Cu2InO4Sc (#12) by GGA-PBEsol (remark: doubtful) -> static dielectric constant 11.3
Ge2Si3 (C2/m) by GW (G₀W₀@PBE) -> calculated band gap 0.92 eV
SnSi4Ge5 (R3m), +1% biaxial strain in the (11-20) plane by MACE-MPA-0 (machine-learned potential) -> ΔE vs. the undeformed cell 2.043 meV atom⁻¹, average of the two in-plane principal stresses (tension taken as positive) 1.396 GPa
CdZnSn2O6 (R3) by r2SCAN+D3(BJ) (remark: doubtful: it includes the strain energy of another functional's geometry) -> ΔE_f -1.72 eV/atom
tausonite (O3SrTi), (001) in-plane biaxial strain of +3% by rigid-ion Morse (force field) -> ΔE vs. the undeformed cell 15.85 meV atom⁻¹, average of the two in-plane principal stresses (tension taken as positive) 6.684 GPa
AlCuRh (#156) by PET-OMat-S (machine-learned potential) -> ΔE_f -0.29 eV/atom
CdZnSSe (P3m1) by DFT-LDA (remark: without LO-TO splitting) -> highest phonon wavenumber at q = 0 (without LO–TO splitting) 346 cm-1
N4NbTi3 (#139), (110) in-plane biaxial strain of +0.5% by GGA-PBEsol -> average DOS within approximately ±0.2 eV of the Fermi level 0.444 states/eV per atom
Al2Ru (#139) by PET-OMat-S (machine-learned potential) -> V/N 14.0 Å³/atom
N2SiZn (#160) by AM05 -> V/N 10.5 Å³/atom
MgO3Ti (#12), (001) in-plane biaxial strain of +4.5% by MACE-MPA-0+D3(BJ) (machine-learned potential) (remark: without LO-TO splitting) -> highest phonon wavenumber at q = 0 (without LO–TO splitting) 794 cm-1; vs measured: unstrained MgO3Ti (R-3): highest zone-centre phonon 714 cm⁻¹ (powder, 293 K, Raman spectroscopy)
Al2GaIn3Se4Te2, two-dimensional crystal, uniaxial strain of +0.75% parallel to the shortest primitive vector by GGA-PBEsol -> electron affinity χ 4.08 eV
Pb2Si3C3Sn2 (P3m1) by rev-vdW-DF2 -> crystallographic density D_x 6.870 g/cm^3, average nearest-neighbor distance 2.167 Å, unit-cell edge length a 3.245 Å, c lattice constant 20.46 Å, average distance from the Pb site to the atoms in its nearest-neighbour shell 3.126 Å
CNTi2 (#166) by GGA-PBEsol -> average DOS within approximately ±0.4 eV of the Fermi level 0.317 states/eV per atom
Br2Pb, two-dimensional crystal by r2SCAN+rVV10 -> electron affinity χ 4.13 eV
AlGaO6Sc2 (#187) by PET-OMAD-S (machine-learned potential) -> V/N 10.7 Å³/atom